| Formula | Symmetry | Case | Method | Remark | V/N [Å³ per atom] | experimental value |
|---|---|---|---|---|---|---|
| KSbO3 | R-3 | - | SevenNet-0+D3(BJ) (machine-learned potential) | - | 15.6 | volume = 15.11 Å³/atom (diffraction) |
| rhombohedral nickel(II) telluride (NiTe) | #166 | - | rev-vdW-DF2 | - | 19.8 | NiTe (P63/mmc): volume = 18.45 Å³/atom (diffraction) |
| fcc rhodium metal | - | - | CHGNet 0.3.0 (machine-learned potential) | - | 14.2 | volume = 13.75 Å³/atom (diffraction) |
| rock-salt SnTe | Fm-3m | - | PBEsol | - | 30.9 | volume = 31.45 Å³/atom (diffraction) |
| tetragonal Rb$_{2}$CaH$_{2}$Cl$_{2}$ | #123 | - | SevenNet-l3i5+D3(BJ) (machine-learned potential) | - | 28.8 | - |
| MgZn5S3Se3 | Pm | - | PBE | - | 22.9 | - |
| SnSi3Ge4 | Amm2 | - | PBE | - | 23.8 | - |
| monoclinic In$_{3}$GaN$_{4}$ | #12 | under biaxial strain of +1.6% in the (001) plane | GFN1-xTB (tight binding) | - | 13.7 | - |
| orthorhombic Sn$_{3}$SiO$_{8}$ | #65 | - | rigid-ion Morse (force field) | - | 11.0 | - |
| cubic barium fluoride | - | - | BLYP | - | 21.2 | volume = 19.86 Å³/atom (diffraction) |
| trigonal MgZn$_{3}$O$_{4}$ | #156 | under uniaxial strain of -2% in the [0001] direction | PBEsol | - | 11.8 | - |
| cubic SnZrO$_{3}$ | #221 | Pmmm initial structure | PBEsol | - | 14.1 | - |
| monoclinic WTiS$_{2}$Se$_{2}$ | #8 | - | PBE+D3(BJ) | - | 18.9 | - |
| rhombohedral PdCoSi$_{4}$ | #166 | under 16 GPa | LAK | doubtful: it relaxed to a cell whose proportions differ from the given one's by over 8% | 13.3 | - |
| tetragonal MgSnO$_{2}$ | #99 | - | rev-vdW-DF2 | - | 18.0 | - |
| trigonal lanthanum lutetium oxide (LaLuO$_{3}$) | #156 | under biaxial strain of +0.8% in the (0001) plane | MACE-MPA-0 (machine-learned potential) | - | 14.8 | - |